According to DFT (LDA), CrW (#65) has an average volume per atom of 13.3 Å^3/atom.
According to PBE+U, CaVFeO4 (#62) has a largest local magnetic moment (spin contribution) of 4.260 Bohr magnetons.
At the PBE+D3(BJ) level, AgAl3 (#12) (initial symmetry P-1) shows an electronic density of states near the Fermi level (within about 0.2 eV) of 0.368 states/eV per atom.
According to GW (G₀W₀@LDA), hexagonal diamond Si (#194) has a calculated smallest direct gap of 1.603 eV. Experiment gives Si (Fd-3m) a smallest direct gap of 3.4 eV (298 K, at Γ).
According to DFT-PBEsol, Ti2W (Cmmm) (on the lattice of Hf2W) has a calculated energy band gap of 0.00 eV.
According to PBE+D3(BJ), WS2 (#194) ((0001) biaxial strain, ε = +3.6%) has a strain perpendicular to the (0001) plane of -1.118 %.
At the HSE06@PBE level, InGa3B4O12 (#155) ((0001) biaxial strain, ε = -2.4%) shows a calculated energy band gap of 4.31 eV.
At the PET-OMAD-S (machine-learned potential) level, SnHfSiO6 (P2) (+2% uniaxial strain along [010]) shows an average volume per atom of 20.0 Å^3/atom.
At the PET-OMat-S (machine-learned potential) level, W2Mo (#69) (uniaxial strain ∥ [100]: -1.5%) shows an average volume per atom of 15.9 Å^3/atom.
At the DFT-r2SCAN level, CoRhNiAl3 (#99) shows a magnetization M of 0.13 μB/atom.
According to DFT-r2SCAN, W2Ni (I4/mmm) (remark: doubtful: it includes the strain energy of another functional's geometry) has a formation energy per atom of 0.32 eV per atom.
At the GFN1-xTB (tight binding) level, WMo3S5Se3 (#8) ((100) biaxial strain, ε = +1.5%) shows an average volume per atom of 18.7 Å^3/atom.
According to GFN1-xTB (tight binding), SnSi3CGe3 (#8) ((100) biaxial strain, ε = +1%) has a calculated energy band gap of 0.00 eV.
According to rSCAN, HfWCSi (#160) ((0001) biaxial strain, ε = -1%) has an electronic density of states near the Fermi level (within about 0.2 eV) of 0.445 states/eV per atom and a Fermi velocity averaged over the Fermi surface of 4.121 10⁵ m/s.
According to MACE-MPA-0 (machine-learned potential), Ba2RuTaO6 (P4/mmm) (remark: without LO-TO splitting) has a top zone-centre optical mode of 615 cm-1.
At the GFN1-xTB (tight binding) level, wurtzite InN (#186) ((10-10) biaxial strain, ε = -1.5%) shows an average volume per atom of 17.1 Å^3/atom. In experiments on unstrained InN (P63mc), the volume is 15.39 Å³/atom (diffraction).